First-principles data

Calculations on PtCu in Cmmm with DFT (PBE) yield a calculated Eg of 0.0 eV. With WC, we obtain for Sc2GaPAs2 in P-6m2, No. 187 a calculated Eg of 0.0 eV. In experiments on CaCl2 (Pnnm), the band gap is 10.5 eV (single crystal, XPS and quantum yield). With DFT (PBE), we obtain for orthorhombic CaCl2 in Pnnm, No. 58 (remark: doubtful: the cell may not be fully relaxed) a calculated Eg of 5.4 eV. When unstrained Cs (bcc, Im-3m) is measured, the band gap is 0 eV (a metal, no gap). Calculations on bcc Cs (+3% biaxial strain in the (111) plane) with DFT (PBEsol) yield a calculated Eg of 0.0 eV. Calculations on KCdSb in P4/nmm, No. 129 (+1% biaxial strain in the (001) plane) with PBE0 yield a calculated Eg of 0.0 eV. Calculations on SrSnS3 in R3m (at 3 GPa) with WC yield a calculated Eg of 0.4 eV. Calculations on TiSn2S3Se3 in P3m1, No. 156 with HSE06 hybrid DFT yield a calculated Eg of 0.9 eV. Calculations on Ba2TiSnO6 in Pmm2, No. 25 (+1.5% biaxial strain in the (001) plane) with r²SCANh yield a calculated Eg of 3.0 eV. Calculations on TiNbO4 in P-4m2, No. 115 with DFT (PBEsol) yield a calculated Eg of 0.0 eV. When unstrained Cu3Sn (phase not stated) is measured, the band gap is 0 eV (a metal, no gap). With PBE+D3(BJ), we obtain for Cu3Sn in Pmmn (+1.6% biaxial strain in the (001) plane) a calculated Eg of 0.0 eV. With revPBE, we obtain for MoCrSi2 in P2_1, No. 4 (-2.4% biaxial strain in the (001) plane, other dimensions held) a calculated Eg of 0.0 eV. Calculations on B2 ZnEr with DFT (PBEsol) yield a calculated Eg of 0.0 eV. With r2SCAN meta-GGA, we obtain for HfTaSiO6 in Imm2, No. 44 a calculated Eg of 0.0 eV. Calculations on a sheet of ordered Sn0.5Ge0.5O2 with DFT (PBE) yield a calculated Eg of 3.0 eV. With DFT (PBEsol), we obtain for GeSi7 in R3m a calculated Eg of 0.4 eV. Measurements on unstrained KCl (Fm-3m) find a band gap of 8.5 eV. With GW (G₀W₀@PBE), we obtain for rock-salt KCl in Fm-3m (-3.6% biaxial strain in the (001) plane) a calculated Eg of 8.0 eV. Calculations on a sheet of BiSb5Te9 with WC yield a calculated Eg of 0.7 eV. Calculations on Li4AgF5 in C2/m, No. 12 with HSE06@PBE yield a calculated Eg of 4.7 eV. Calculations on CdMnZnS3 in Imm2, No. 44 (+1.5% biaxial strain in the (001) plane) with PBE+U yield a calculated Eg of 2.1 eV. Calculations on Hf2Pt2S7Se in Cm with HSE06@PBE yield a calculated Eg of 1.2 eV. With HSE06@PBE, we obtain for MgBeO2 in P3m1, No. 156 (+1% uniaxial strain along [1-100]) a calculated Eg of 6.3 eV. Calculations on cotunnite-type CaH2 in Pnma with HSE06@PBE yield a calculated Eg of 4.2 eV. With PBE0, we obtain for In3AlAs4 in Cm (+2.25% shear strain between [001] and [010]) a calculated Eg of 1.6 eV. Calculations on LiNbO3-type InFeO3 in R3c, No. 161 with r2SCAN meta-GGA (remark: not the ground state) yield a calculated Eg of 1.1 eV. With DFT (PBEsol), we obtain for W3SO12 in Pmmm a calculated Eg of 0.0 eV. With DFT (PBEsol), we obtain for Y2CoAgBi2 in R3m, No. 160 (+1% biaxial strain in the (0001) plane) (remark: doubtful: the gap is so narrow that the bands may be crossed or inverted) a calculated Eg of 0.1 eV. With DFT-LDA, we obtain for CuPdOSe in Cm a calculated Eg of 0.0 eV. With WC, we obtain for GdY in R-3m, No. 166 (on the lattice of LaY) a calculated Eg of 0.0 eV. Calculations on a sheet of AuInS2 with HSE06 hybrid DFT yield a calculated Eg of 0.0 eV. When unstrained SbNbO4 (Pna21) is measured, the band gap is 3.12 eV (powder). Calculations on stibiocolumbite (SbNbO4) (-1% biaxial strain in the (001) plane) with DFT (PBEsol) yield a calculated Eg of 2.6 eV. Calculations on SnZnS2 in P-6m2 (on the lattice of PbZnS2) with HSE06@PBE yield a calculated Eg of 1.9 eV. Experiment gives SiC (2H, P63mc) at ambient pressure a band gap of 3.3 eV (298 K, indirect, approximate). With HSE06@PBE, we obtain for 2H-SiC in P63mc (at 12 GPa, started as wurtzite) a calculated Eg of 3.1 eV.